HgGa2SiAs4 (space group I-42m) by HSE06 → calculated band gap 0.88 eV
Mo₃Ta (space group P4/mmm, #123), (110) facet by r2SCAN → work function 4.57 eV
PbF4 (space group I4/mmm) by HSE06 → calculated least direct gap 4.03 eV, calculated band gap with spin-orbit coupling 3.68 eV
Ca₇Ge₄Cl₂₈ (space group P-1, #2) by r2SCAN+rVV10 → volume 29.4 Å³ per atom
YSiS₃ (space group R-3, #148), (0001) facet by r2SCAN → ionization energy 6.63 eV
HfNi₃Cs₂Te₆ (space group R-3m, #166) by r2SCAN → volume 32.5 Å³ per atom
VW2B3 (space group Cmcm) by r2SCAN+D4, with independent particles → film's extinction coefficient k at 248 nm 2.40, film's refractive index n at 248 nm 2.78
Zn₃CdSe₂S₂ (space group P-4m2, #115) by HSE06 → formation energy -0.87 eV per atom
GaSc₅Ge₂ (space group Cmcm, #63) by r2SCAN → bulk modulus 86 GPa
1T-palladium disulfide by r2SCAN → volume 19.8 Å³ per atom; vs observed: PdS2 (Pbca): volume = 18.99 Å³/atom (diffraction)
WNbTlO₆ (space group F-43m, #216) by r2SCAN+U → formation energy -2.21 eV per atom
CdZnSb2 (space group P21/c) by HSE06 → calculated least direct gap 0.77 eV
Co₂BeO₄ (space group Imma, #74) by HSE06 → lattice thermal conductivity along a at 300 K by the Boltzmann equation in HSE06 43.24 W/(m K), lattice thermal conductivity along b at 300 K by the Boltzmann equation in HSE06 33.26 W/(m K), lattice thermal conductivity along c at 300 K by the Boltzmann equation in HSE06 36.37 W/(m K), free path beyond which half of the heat is carried at 300 K by the Boltzmann equation in HSE06 97.8 nm, mean lattice thermal conductivity with one isotope of each element at 300 K by the Boltzmann equation in HSE06 37.67 W/(m K), share of the heat-carrying phonons' scattering that is by four-phonon collisions at 300 K by the Boltzmann equation in HSE06 2.0 %
HfSn(BO3)2 (space group R-3) by HSE06, of the electrons alone, at long wavelengths → birefringence 0.081, refractive index 1.967
C (space group Immm) by AMSET without the carriers' screening of phonons (r2SCAN's bands fitted to HSE06's, with spin-orbit coupling) → mobility of electrons at 600 K by AMSET 96 cm²/(V s), Seebeck coefficient with 10¹⁹ electrons per cm³ at 600 K by AMSET -473 μV/K, mobility of electrons at 600 K by AMSET along the second-best axis 72 cm²/(V s), rate at which polar phonons scatter electrons in the pure crystal at 600 K 7.4 per ps, share of polar phonons in the pure crystal's scattering of electrons at 600 K 44 %, conductivity with 10¹⁹ electrons per cm³ at 600 K by AMSET 36 S/cm
NbIn7S2 (space group P-3m1) by r2SCAN → formation energy -0.39 eV per atom
brucite Mg(OH)2 (space group P-3m1) by r2SCAN+rVV10 → formation energy -1.91 eV per atom; vs observed: formation enthalpy = -924.2 kJ/mol, or -1.916 eV/atom (298 K, crystalline)
VMgLiO₄ (space group Imma, #74), temperature: 300 by r2SCAN+U → lattice thermal conductivity along c at 300 K by the Boltzmann equation in r2SCAN+U 5.53 W/(m K)
N₃H₁₂Pb₃BiTe₄F₄ (space group R3m, #160) by optB86b-vdW → magnetic moment 0.00 μB per atom
Si₁₉C₄ (space group P-43n, #218), temperature: 300 by r2SCAN → lattice thermal conductivity in its best direction at 300 K by the Boltzmann equation in r2SCAN 53.42 W/(m K), mean lattice thermal conductivity with one isotope of each element at 300 K by the Boltzmann equation in r2SCAN 54.81 W/(m K), share of the heat-carrying phonons' scattering that is by four-phonon collisions at 300 K by the Boltzmann equation in r2SCAN 2.9 %, free path beyond which half of the heat is carried at 300 K by the Boltzmann equation in r2SCAN 528.0 nm, lattice thermal conductivity along a at 300 K by the Boltzmann equation in r2SCAN 53.42 W/(m K), lattice thermal conductivity along b at 300 K by the Boltzmann equation in r2SCAN 53.42 W/(m K)
Al₂GaC (space group P3m1, #156) by PBEsol → shear modulus 57 GPa, Young's modulus 146 GPa
CrLu₆O₁₂ (space group R-3, #148), temperature: 300 by Boltzmann equation in PET-MAD, on a structure that the potential relaxed and DFT didn't → mean lattice thermal conductivity at 300 K by the Boltzmann equation in a learned potential 1.71 W/(m K), lattice thermal conductivity in its best direction at 300 K by the Boltzmann equation in a learned potential 1.97 W/(m K), lattice thermal conductivity in its worst direction at 300 K by the Boltzmann equation in a learned potential 1.58 W/(m K), ratio of the best direction's lattice thermal conductivity to the worst's at 300 K by the Boltzmann equation in a learned potential 1.25, mean lattice thermal conductivity with one isotope of each element at 300 K by the Boltzmann equation in a learned potential 1.71 W/(m K), mean width of the phonons, as a share of their frequency, at 300 K by the Boltzmann equation in a learned potential 6.88 %
Ga₂InFe (space group P2₁/c, #14) by HSE06 → calculated least direct gap 1.23 eV
Fe₄Ho₃Ge₄ (space group Immm, #71) by r2SCAN (remark: 4f moments left out) → largest atomic moment 2.65 μB, magnetisation 0.00 T, size of the spin polarisation at Fermi level 0.00 %, lead of parallel spins over the best other order -81 meV per magnetic atom